HSE06 with spin-orbit coupling run on wurtzite cadmium(II) telluride (space group P63mc) finished: calculated band gap = 1.30 eV [experiment: CdTe (wurtzite, P63mc): band gap = 1.53 eV (nanostructure, micro-photoluminescence)]
HSE06 run on tetragonal Sr2MgGe2O7 (space group P-421m) finished: calculated band gap = 5.49 eV
r²SCAN+rVV10 run on Cu2Hg2SiSe5 (space group P-3m1) finished: density = 7.48 g/cm³, energy above competing phases = 188 meV/atom, cohesive energy = 2.94 eV/atom, states at Fermi level = 0.31 per eV per atom
r²SCAN+U+rVV10 run on orthorhombic TiSbO2 (space group Pmc21) finished: calculated band gap = 0.00 eV
r²SCAN+rVV10 run on cubic SrAu (space group Pm-3m) finished: density = 8.77 g/cm³, cohesive energy = 3.61 eV/atom, states at Fermi level = 0.658 per eV per atom
r²SCAN run on hexagonal LiMnP (10-12) (space group P-62m) finished: surface energy = 0.91 J/m²
r²SCAN+U run on orthorhombic CoPdZrO6 (space group Pca21) finished: density = 6.43 g/cm³, energy above competing phases = 89 meV/atom, states at Fermi level = 0.04 per eV per atom
r²SCAN run on cubic BaRuBe12 (space group Fm-3c) finished: formation energy = 0.13 eV per atom
r²SCAN+rVV10 run on monoclinic InSbSe (space group Pm) finished: formation energy = -0.41 eV per atom
r²SCAN run on YFeIr (space group Imma) finished: volume = 17.3 Å³ per atom
r²SCAN run on cubic W3Ge (space group Pm-3n), spin polarisation off finished: density = 16.95 g/cm³, cohesive energy = 6.77 eV/atom, states at Fermi level = 0.406 per eV per atom
HSE06 run on RhPS (space group Pca21) finished: calculated least direct gap = 2.54 eV
r²SCAN run on orthorhombic Ti2NiB2 (space group Cmmm) (remark: the magnetic order is undecided) finished: net magnetic moment = 0.00 μB per atom
r²SCAN run on tetragonal Ti5W3In2 (space group P4/m) finished: net magnetic moment = 0.00 μB per atom
r²SCAN+rVV10 run on monoclinic Y2BiO5 (space group P21/c) finished: volume = 14.3 Å³ per atom
HSE06 run on monoclinic B3P3N8 (space group C2) finished: volume = 7.5 Å³ per atom
r²SCAN run on Mg3CoFeS5 (space group P1) finished: density = 2.73 g/cm³, energy above competing phases = 68 meV/atom, cohesive energy = 4.08 eV/atom
r²SCAN+rVV10 run on monoclinic ScMg3TiSb4 (space group C2/c), spin polarisation off finished: density = 5.09 g/cm³, cohesive energy = 3.36 eV/atom, states at Fermi level = 0.453 per eV per atom
r²SCAN run on monoclinic Be4SiN4 (space group Cm) finished: shear modulus = 180 GPa, Young's modulus = 426 GPa
r²SCAN run on tetragonal Tc2FeAl (space group P4/mmm) finished: volume = 13.4 Å³ per atom
r²SCAN run on MnGe (space group P213) finished: largest atomic moment = 3.19 μB, magnetisation = 0.00 T, size of the spin polarisation at Fermi level = 0.00 %, lead of parallel spins over the best other order = -19 meV per magnetic atom [experiment: ordered moment = 1.83 μB (B20 cubic, for Mn, 10 K, neutron powder diffraction), saturation moment per atom = 1 μB (cubic B20 (FeSi type), ceramic, high-field magnetisation)]
r²SCAN run on Y2ZnRuO6 (space group P212121) (remark: the magnetic order is undecided) finished: net magnetic moment = 0.10 μB per atom
r²SCAN+U run on Na2Mn3SiO6 (space group P-31m) finished: largest atomic moment = 3.84 μB, magnetisation = 0.00 T, lead of parallel spins over the best other order = -256 meV per magnetic atom
r²SCAN+U run on cubic Sc3WO6 (space group Ia-3) finished: net magnetic moment = 0.00 μB per atom
r²SCAN run on Y3Rh2Sb3 (space group Cmcm), (041) surface finished: surface energy = 0.90 J/m²
r²SCAN run on triclinic Li7Nb2O8 (space group P-1) finished: formation energy = -2.46 eV per atom
the learned potential PET-MAD, at its own relaxed structure and not DFT's run on orthorhombic Cu2RuTe3 (space group Pmn21) finished: volume in a learned potential, at its own relaxed structure = 20.74 Å³ per atom, formation energy in a learned potential, at its own relaxed structures = -0.177 eV per atom, energy above rivals in a learned potential, at its own relaxed structures = 56 meV per atom
r²SCAN run on trigonal WRe3C2 (space group P3m1) finished: formation energy = -0.04 eV per atom
r²SCAN+U run on ScTi3O6 (space group P1) finished: density = 4.28 g/cm³, energy above competing phases = 17 meV/atom
r²SCAN+rVV10 run on Zn2AlO2(AsO4) (space group Pmn21) finished: formation energy = -2.02 eV per atom
r²SCAN+U run on monoclinic K2Mn2O3 (space group P21/c) finished: bulk modulus = 68 GPa
rev-vdW-DF2 run on orthorhombic beryllium dibromide (BeBr2) (space group Pmc21) finished: density = 3.85 g/cm³ [experiment: BeBr2 (orthorhombic, Ibam): density = 3.465 g/cm³ (298 K)]